Ca2Tb3Si3 in P63/mcm, no. 193 by r²SCAN (remark: 4f moments left out) -> maximum local magnetic moment 0.07 μ_B, net magnetization 0.05 T, modulus of the electron spin polarization P(EF) 14 %, energy by which FM order is favored over the best competing order 29 meV per magnetic atom
Li2Fe(SO4)2 in P-3 by r2SCAN+U (remark: the magnetic order is undecided) -> maximum local magnetic moment 3.54 μ_B, net magnetization 0.31 T, energy by which FM order is favored over the best competing order 0.0 meV per magnetic atom; vs expt.: Li2Fe(SO4)2 (P21/c): ordered moment = 3.23 μB (for Fe, 1.85 K, neutron powder diffraction)
Co2Ni2PtBe in P4/mmm by r²SCAN (remark: the magnetic order is undecided) -> maximum local magnetic moment 2.11 μ_B, net magnetization 0.00 T, modulus of the electron spin polarization P(EF) 0.0 %, energy by which FM order is favored over the best competing order -4 meV per magnetic atom
Ta2MnB2 in P4/mbm, no. 127 by GGA-PBE -> maximum local magnetic moment 0.62 μ_B, net magnetization 0.00 T, modulus of the electron spin polarization P(EF) 0.0 %, energy by which FM order is favored over the best competing order -1 meV per magnetic atom
Hg4F9 in R-3m, no. 166 by r²SCAN -> maximum local magnetic moment 0.57 μ_B, net magnetization 0.00 T, energy by which FM order is favored over the best competing order -8 meV per magnetic atom
FeMoN2 in Cm, no. 8 by r²SCAN -> maximum local magnetic moment 3.32 μ_B, net magnetization 0.00 T, modulus of the electron spin polarization P(EF) 0.0 %
NiCoMnO6 in P312, no. 149 by r2SCAN+U (remark: the magnetic order is undecided) -> maximum local magnetic moment 2.63 μ_B, net magnetization 0.24 T, energy by which FM order is favored over the best competing order -2 meV per magnetic atom
Li2Mn3Te4 in C2/m, no. 12 by r2SCAN+rVV10 -> maximum local magnetic moment 4.27 μ_B, net magnetization 0.00 T, energy by which FM order is favored over the best competing order -187 meV per magnetic atom
ramsdellite manganese dioxide in Pnma, no. 62 by r2SCAN+U -> maximum local magnetic moment 2.59 μ_B, net magnetization 0.00 T, energy by which FM order is favored over the best competing order -25 meV per magnetic atom; vs expt.: MnO2 (P42/mnm): ordered moment = 2.34 μB (for Mn)
Au2MnIn in Fm-3m, no. 225 by r²SCAN -> maximum local magnetic moment 4.26 μ_B, net magnetization 0.69 T, modulus of the electron spin polarization P(EF) 31 %, energy by which FM order is favored over the best competing order 13 meV per magnetic atom
Na3Mo2Br9 in P1, no. 1 by r2SCAN+rVV10 -> maximum local magnetic moment 1.94 μ_B, net magnetization 0.00 T
Cs3Mn2F9 in C2, no. 5 by r2SCAN+U+rVV10 (remark: the magnetic order is undecided) -> maximum local magnetic moment 3.21 μ_B, net magnetization 0.37 T, energy by which FM order is favored over the best competing order 0.0 meV per magnetic atom
Mn2Fe(CN)6 in P-31m by r²SCAN -> maximum local magnetic moment 4.22 μ_B, net magnetization 0.00 T, energy by which FM order is favored over the best competing order -9 meV per magnetic atom
SrCuSi2O6 in P-1, no. 2 by r2SCAN+rVV10 -> maximum local magnetic moment 0.69 μ_B, net magnetization 0.00 T, energy by which FM order is favored over the best competing order -4 meV per magnetic atom
LiCaWF8 in I-4, no. 82 by r2SCAN+U (remark: the magnetic order is undecided) -> maximum local magnetic moment 0.50 μ_B, net magnetization 0.09 T, energy by which FM order is favored over the best competing order 0.0 meV per magnetic atom
Mn2O(SeO3)2 in Cm, no. 8 by r2SCAN+U+rVV10 -> maximum local magnetic moment 3.05 μ_B, net magnetization 0.00 T, energy by which FM order is favored over the best competing order -60.5 meV per magnetic atom